crystal	space group	measured	functional	remark	volume [Å³/atom]
Ti2InC MAX phase	-	-	BEEF-vdW	-	15.2
rock salt LiH	-	volume 8.45 Å³/atom (diffraction)	AM05	-	8.0
AlBr3	P2_1/c, #14	volume 34.16 Å³/atom (293 K, diffraction)	HSE06+D3	-	31.6
TiCl4	P2_1/c, #14	volume 29.62 Å³/atom (150 K, diffraction)	SCAN	-	31.0
NdGaO3	Pnma, #62	volume 11.44 Å³/atom (diffraction)	r2SCAN	-	11.6
C15 TaV2	-	volume 15.29 Å³/atom (diffraction)	optB86b-vdW	-	14.8
tetragonal Cd3P2	-	Cd3P2 (Pn-3m): volume 22.25 Å³/atom (diffraction)	HSE06	-	23.9
Ba3GeS5	Pnma	volume 27.49 Å³/atom (296 K, diffraction)	vdW-DF-cx	-	26.8
cubic ZrO2	-	volume 11.34 Å³/atom (diffraction)	PBE+D3	-	11.0
MnPS3	C2/m, #12	-	HSE06+D3	D3 may have made this false	19.6
B2 NiAl	Pm-3m	volume 11.96 Å³/atom (diffraction)	MACE-MPA-0 (a learned potential that was trained on PBE), at its own relaxed structure and not DFT's	-	12.0
Ce3Pd3Bi4	I-43d, #220	-	revPBE+D3	-	23.9
Ba9SrTi10O30	P4	-	BLYP	it relaxed far from the starting structure	14.4
PdSn2	I4_1/acd, #142	volume 21.37 Å³/atom (diffraction)	revPBE	-	22.9
tetragonal CsPb2Br5	-	-	AM05	-	35.8
Nb3Au	Pm-3n, #223	volume 17.66 Å³/atom (diffraction)	OFR2	-	17.5
ThOTe	P4/nmm, #129	volume 21.47 Å³/atom (diffraction)	PBE0	it relaxed far from the starting structure	24.3
Mo2N	I41/amd	volume 11.76 Å³/atom (diffraction)	r2SCAN	-	12.0
P2Se5	P21/c	volume 26.97 Å³/atom (295 K, diffraction)	PBE	-	32.7
hcp Tb	-	volume 32.13 Å³/atom (diffraction)	r2SCANh	-	33.3
CoP3 skutterudite	-	volume 14.33 Å³/atom (diffraction)	vdW-DF3-opt2	-	14.3
Cr5Ge3	I4/mcm, #140	-	optB86b-vdW	-	12.6
scheelite-type CaWO4	-	volume 13.02 Å³/atom (298 K, diffraction)	r2SCAN+D3	-	12.8
L12 ThRh3	-	volume 17.82 Å³/atom (diffraction)	BLYP	-	18.7
isoferroplatinum (FePt3)	-	volume 14.42 Å³/atom (diffraction)	r2SCAN+D4	-	14.5
B2 ScRh	Pm-3m, #221	volume 16.45 Å³/atom (diffraction)	HSEsol	-	16.0
Nb2AlC MAX phase	P63/mmc	-	LAK	-	14.8
gamma-InSe	-	-	PBE	-	33.6
Tl3PS4	Pnma, #62	volume 26.53 Å³/atom (diffraction)	rev-vdW-DF2	-	27.0
Gd5Si3	P63/mcm	volume 25.19 Å³/atom (diffraction)	PBE	-	25.5
Cs-I	-	volume 111.66 Å³/atom (78 K, diffraction)	optB88-vdW	-	102.8
NaAsS2	P2_1/c, #14	volume 23.00 Å³/atom (diffraction)	LAK	-	23.9